First-principles data

When FePd3 (Pmmn) is calculated with r²SCAN + spin-orbit coupling, the magnetocrystalline anisotropy constant is 0.58 MJ/m³, the magnetocrystalline energy is 0.21 meV per magnetic atom, the μ₀H_a is 1.7 T, the magnetic hardness parameter κ is 1.00, the BH_max limit is 146 kJ/m³ and the spin-only saturation magnetization μ₀M_s is 0.86 T. Measurements on FePd3 (Pm-3m) find a saturation moment per atom of 1.1 μB (magnetic induction).